formula & space group & lab value & method & result \\
\hline
LaAuSb2 & P4/nmm & - & r2SCAN & longitudinal wave velocity v$_l$ 3.39 km s⁻¹; transverse sound velocity 1.73 km s⁻¹; θ$_D$ 192 K \\
LiH & Fm-3m & longitudinal speed of sound = 10.67 km/s (polycrystal, 298 K, 6Li isotope, ultrasound), transverse speed of sound = 7.18 km/s (polycrystal, 298 K, 6Li isotope, ultrasound), Debye temperature = 1190 K (calorimetric, 7Li isotope, low-temperature value) & LAK & longitudinal wave velocity v$_l$ 10.7 km s⁻¹; transverse sound velocity 7.28 km s⁻¹; θ$_D$ 1167 K \\
cubic Na & Im$\bar{3}$m, no. 229 & longitudinal speed of sound = 3.181 km/s (cubic, 0 K), Debye temperature = 158 K (low-temperature value) & MS2 & longitudinal wave velocity v$_l$ 3.36 km s⁻¹; θ$_D$ 154 K \\
body-centered cubic K & - & longitudinal speed of sound = 2.6 km/s, transverse speed of sound = 1230 m/s (bcc), Debye temperature = 91.1 K (compiled low-temperature limit) & LAK & longitudinal wave velocity v$_l$ 2.48 km s⁻¹; transverse sound velocity 1.21 km s⁻¹; θ$_D$ 91.9 K \\
C15 MgCu$_2$ & - & Debye temperature = 332 K (C15) & vdW-DF3-opt2 & longitudinal wave velocity v$_l$ 4.98 km s⁻¹; transverse sound velocity 2.54 km s⁻¹; θ$_D$ 348 K \\
bcc Li & - & longitudinal speed of sound = 6.03 km/s (bcc, 293 K), transverse speed of sound = 2820 m/s, or 2.82 km/s (β (bcc, A2)), Debye temperature = 344 K (low-temperature value) & optB88-vdW & longitudinal wave velocity v$_l$ 5.88 km s⁻¹; transverse sound velocity 2.79 km s⁻¹; θ$_D$ 301 K \\